Computed values

Calculations on tetragonal nickel cadmium phosphide (Ni5CdP) (P4/mmm) with r2SCAN+rVV10 yield a V/N of 12.0 A^3/atom.

With DFT-r2SCAN, we obtain for Hf4N (Cmce) (at 5 GPa) a V/N of 17.8 A^3/atom.

Calculations on AsS2 (C2/m) (-1% uniaxial strain along [010]) with rev-vdW-DF2 yield a V/N of 22.8 A^3/atom.

With r2SCAN+D3(BJ), we obtain for orthorhombic sulfur(VI) oxide (SO3) (Ama2) a V/N of 12.5 A^3/atom. When SO3 (Pna21) is measured, the volume is 14.34 Å³/atom (diffraction).